{"formula": "tetragonal GdRuPdSi2", "sg": "I-4m2, #119", "case": "neutral vacancy on the Si sublattice (V_Si), 25 atoms/cell", "xc": "DFT-PBE", "mean outward displacement of first-shell atoms from the defect site [Å]": 0.014, "displacement d_max of the most displaced host atom [Å]": 0.085}
{"formula": "trigonal PtAsBr", "sg": "P3m1, #156", "xc": "PBE+D3(BJ)", "E_form [eV per atom]": -0.32}
{"formula": "(110) tetragonal CoPtNi surface", "sg": "I4mm, #107", "case": "t_film = 5.6 Å", "xc": "DFT-PBEsol", "net magnetization [μB per atom]": 1.02}
{"formula": "orthorhombic Al2In2PAs2Sb", "sg": "Pmm2, #25", "xc": "HSE03", "calculated E_g [eV]": 0.96}
{"formula": "cubic AlGa3N4", "sg": "P-43m, #215", "xc": "rSCAN", "remark": "doubtful: it includes the strain energy of another functional's geometry", "excess enthalpy over a mechanical mixture of F-43m GaN and F-43m AlN [meV/atom]": 0.799}
{"formula": "(11-20) trigonal Cd3SeTe2 surface", "sg": "P3m1, #156", "case": "t_film = 8.9 Å", "xc": "PET-OMAD-S (machine-learned potential)", "surface energy per unit area [J/m^2]": 0.25}
{"formula": "trigonal Sn3SSeTe", "sg": "P3m1, #156", "case": "neutral Se self-interstitial (Se_i), 24 atoms/cell", "xc": "DFT-PBEsol", "calculated HOMO-LUMO gap [eV]": 0.000}
{"formula": "WMoGe2Si2", "sg": "P4mm", "case": "(110) surface, 7.0 Å film", "xc": "DFT-PBE", "avg. NN distance r_NN [Å]": 2.562, "z_max − z_min of the slab's atomic positions [Å]": 5.093, "smallest interatomic separation [Å]": 2.502}
{"formula": "trigonal Hg3Zn3Se5Te", "sg": "P3m1, #156", "case": "neutral Se on the Hg site (Se_Hg) (next to 4 Se), supercell size: 36 atoms, reference: pure elements", "xc": "DFT-PBEsol", "formation energy E_f [eV]": 1.35}
{"formula": "CuPt-ordered InAlP2", "sg": "R3m, #160", "xc": "GFN1-xTB (tight binding)", "highest Gamma-point phonon wavenumber of the calculated cell [cm^-1]": 372.7}
{"formula": "BiSbSeTe2", "case": "Mg dopant on a Bi site (Mg_Bi) in a sheet, 1 in every 4 substituted", "xc": "DFT (LDA)", "remark": "doubtful", "work function φ [eV]": 5.24}
{"formula": "monoclinic HfZrSe4", "sg": "C2/m, #12", "case": "nanosheet, 2L", "xc": "DFT (LDA)", "electron affinity [eV]": 5.44}
{"formula": "orthorhombic InGaZnO4", "sg": "Imma, #74", "measured": "InGaZnO4 (amorphous): density = 5.9 g/cm³ (film, X-ray reflectivity)", "xc": "DFT-PBEsol", "unit-cell parameter a [Å]": 6.048, "unit-cell parameter b [Å]": 6.187, "unit-cell edge length c [Å]": 8.656, "mass density [g/cm³]": 6.437, "avg. NN distance r_NN [Å]": 2.022, "average distance between In and its 6 nearest neighbours [Å]": 2.153}
{"formula": "orthorhombic WMoSSe3", "sg": "Pmn21, #31", "case": "nanosheet, number of layers: 1", "xc": "PBE+D3(BJ)", "orientationally averaged effective hole mass (harmonic average) [m_0]": 0.548}
{"formula": "Mo", "sg": "Im-3m", "case": "(110) surface, 11.0 Å film", "measured": "Mo (bcc, Im-3m): mean surface energy = 2.2 J/m²", "xc": "DFT-PBE", "remark": "doubtful: it includes the strain energy of another functional's geometry", "surface energy per unit area [J/m^2]": 2.99}
{"formula": "rhombohedral C", "sg": "R-3m, #166", "measured": "C (Fd-3m): volume = 5.67 Å³/atom (303 K, diffraction)", "xc": "DFT (LDA)", "average volume per atom [Å^3/atom]": 8.9}
{"formula": "(10-11) hexagonal-diamond Ge surface", "case": "d_slab = 7.8 Å, hydrogen termination", "xc": "DFT-PBE", "z_max − z_min of the non-H nuclei in the slab [Å]": 7.541, "shortest distance between non-H atoms [Å]": 2.467}
{"formula": "(11-20) trigonal SrZnAlSi2 surface", "sg": "P3m1, #156", "case": "t_film = 4.2 Å", "xc": "DFT-PBE", "work function φ [eV]": 4.08}
{"formula": "Bi2Te2Se", "case": "nanosheet", "xc": "GLLB-SC", "calculated E_g [eV]": 1.62}
{"formula": "trigonal Cd2ZnSeTe2", "sg": "P3m1, #156", "xc": "DFT-PBE", "remark": "doubtful: it includes the strain energy of another functional's geometry", "E_form [eV per atom]": -0.48}
{"formula": "(101) tetragonal TlInSe2 surface", "sg": "I4/mcm, #140", "case": "t_film = 5.2 Å", "xc": "HSE06@PBE", "VBM depth below vacuum [eV]": 5.11}
{"formula": "cubic NaTl", "sg": "Fd-3m, #227", "measured": "formation enthalpy = -37.65 kJ/mol, or -0.1951 eV/atom (quoted from Kubaschewski)", "xc": "AM05", "remark": "doubtful: it includes the strain energy of another functional's geometry", "E_form [eV per atom]": -0.11}
{"formula": "trigonal HfZr2N3", "sg": "P-3m1, #164", "case": "neutral Hf on the Zr site (Hf_Zr) (site 2 of 2), supercell size: 36 atoms, reference: pure elements", "xc": "MACE-MPA-0 (machine-learned potential)", "formation energy E_f [eV]": -0.19}
{"formula": "(110) tetragonal TiHfCN surface", "sg": "P4/mmm, #123", "case": "t_film = 6.7 Å", "xc": "DFT-PBE", "surface energy per unit area [J/m^2]": 1.51}